Simulation summary

| Crystal | Symmetry | Case | Method | Remark | Result | expt. |
|---|---|---|---|---|---|---|
| Cd4Zn2SSe5 | P3m1 | -0.5% biaxial strain in the (0001) plane | HSE06@PBE | - | calculated smallest direct gap 1.485 eV | - |
| GaAlN2 | Pmn21 | +0.8% biaxial strain in the (001) plane | SevenNet-0+D3(BJ) (machine-learned potential) | - | strain energy per atom 1.773 meV atom⁻¹; mean in-plane normal stress in the tension-positive convention 3.227 GPa | - |
| In6GaP5As2 | I4mm | - | r2SCAN | - | unit cell dimension a 3.865 Å; c 39.70 Å; density ρ 5.956 g/cm3; mean NN distance 2.640 Å; shortest P–X distance (X in the first shell) 2.432 Å; first-shell P bond distance (max.) 3.601 Å | - |
| MoWN | R3m | - | PBE | - | density ρ 13.34 g/cm3; mean NN distance 2.163 Å; unit cell dimension a 2.899 Å; c 15.07 Å; avg. NN distance at the W site (3 neighbors) 2.162 Å | - |
| iron oxyfluoride | Pmn2_1 | under biaxial strain of -3.6% in the (001) plane, other dimensions fixed | r2SCAN | - | mean NN distance 1.896 Å; shortest O–X distance (X in the first shell) 1.819 Å; first-shell O bond distance (max.) 1.874 Å | - |
| Nb3ZrSi4 | Pm | - | PBEsol | - | avg. NN distance at the Nb site (7 neighbors) 2.659 Å | - |
| 2H-copper aluminum oxide | - | -2.4% isotropic strain within the (0001) plane | PET-OMat-S (machine-learned potential) | without LO-TO splitting | ω_max(Γ) 838 cm⁻¹ | unstrained CuAlO2 (delafossite 3R, R-3m): highest zone-centre phonon = 773 cm⁻¹ (powder, 300 K, Raman spectroscopy) |
| FeNi3 | R-3m | P = 3 GPa | EAM (force field) | - | V/N 10.6 Å³/atom | FeNi3 (Pm-3m) at ambient pressure: volume = 11.14 Å³/atom (diffraction) |
| strontium iodide | Fm-3m | - | HSE06@PBE | - | calculated smallest direct gap 4.056 eV | - |
| spinel cadmium aluminate | - | uniaxial strain ε = -1.6% along [001] | GLLB-SC | - | calculated smallest direct gap 5.047 eV | - |
| SnZnLa | Ima2 | uniaxial strain ε = -0.8% along [010] | revPBE | - | D(E) averaged from about 0.2 eV below to about 0.2 eV above E_F 0.580 states/eV per atom | - |
| Bi3SbTe6 | R3m | -2.4% biaxial strain in the (0001) plane | GFN1-xTB (tight binding) | - | strain energy per atom 6.540 meV atom⁻¹; mean in-plane normal stress in the tension-positive convention -1.469 GPa | - |
| spinel CdCr2S4 | Fd-3m | -0.5% biaxial strain in the (001) plane | PBE | - | V/N 19.5 Å³/atom | unstrained CdCr2S4 (Fd-3m): volume = 19.05 Å³/atom (diffraction) |
| L10 AgAu | - | uniaxial strain ε = +3% along [100] | PBE+D3(BJ) | without LO-TO splitting | ω_max(Γ) 171 cm⁻¹ | - |
| Fe8Zn3MgO16 | P-4m2 | - | PBE+U | - | largest local magnetic moment (spin contribution) 4.290 μ_B | - |
| MoSeTe | P-6m2 | -2.25% isotropic strain within the (0001) plane | SevenNet-0+D3(BJ) (machine-learned potential) | - | minimum optical phonon frequency ω_min at the Γ point (imaginary modes negative) 18.98 cm⁻¹ | - |
| Re2Nb2S3Se5 | P3m1 | - | PBE+D3(BJ) | - | density ρ 7.508 g/cm3; mean NN distance 2.487 Å; unit cell dimension a 3.317 Å; c 24.36 Å; avg. NN distance at the Re site (6 neighbors) 2.467 Å | - |
| Pt3Zn3Sn2 | Pmm2 | +1% uniaxial strain along [100] | MACE-MPA-0 (machine-learned potential) | - | V/N 17.2 Å³/atom | - |
| Ga4Sb3P | P-43m | lattice fixed to that of In4Sb3P | HSE03 | - | calculated energy gap 0.00 eV | - |
| Ag4SrSb2 | R-3m | - | PBE | - | D(E) averaged from about 0.2 eV below to about 0.2 eV above E_F 0.145 states/eV per atom | - |
| Zn2HgCdS4 | P3m1 | ordering with P3m1 symmetry, 30% of pairs unlike | SevenNet-l3i5 (machine-learned potential) | - | Debye temperature from elastic constants 224.8 K | - |
| AlInSb2 | P-4m2 | +2% isotropic strain within the (110) plane | PBE | doubtful: the gap is so narrow that the bands may be inverted | harmonic average of the effective mass of holes over crystal directions 0.053 m_e | - |
| Sr2OBr2 | Cmmm | - | PBE | - | calculated energy gap 3.28 eV | - |
| AlGa2As3 | Imm2 | -1.5% isotropic strain within the (001) plane | r2SCAN | - | unit cell dimension a 3.954 Å; lattice constant b 11.85 Å; c 5.741 Å; density ρ 4.830 g/cm3; mean NN distance 2.441 Å; shortest Al–X distance (X in the first shell) 2.441 Å | - |